With r2SCAN, we obtain for B1 NpSb (remark: doubtful: the run may have ended in a false, metastable or unconverged electronic or spin state) a near-Fermi-level density of states (DOS, window half-width ≈ 0.4 eV) of 1.544 states/eV per atom, a spin polarisation in the vicinity of the Fermi level of 89.39 % and a largest on-site spin moment of 3.786 μ_B. Measurements on it find an ordered moment of 2.5 μB (polycrystal, for Np). With EV93, we obtain for ordered Hg0.4Zn0.6Te (Cm) a reciprocal of the direction-averaged inverse hole effective mass of 0.165 m_0. Calculations on the (11-20) Zn4HgS3Te2 surface (R3m) (6.1 Å slab) with HSE06 yield an electron affinity χ of 3.59 eV. Calculations on the (010) ordered Zr0.5Ti0.5Si2 surface (P-1) (10.0 Å slab) with r2SCAN yield a surface energy σ of 1.71 J/m^2.